First-principles data

As measured, Li2Se (Fm-3m) has a volume of 18.05 Å³/atom (diffraction). LDA gives antifluorite Li2Se [Fm-3m] an average volume per atom of 16.7 Å3/atom. In the lab, NiO (Fm-3m) shows a volume of 9.08 Å³/atom (diffraction). PBE predicts that rock-salt nickel(II) oxide (remark: not the ground state; doubtful) has an average volume per atom of 9.0 Å3/atom.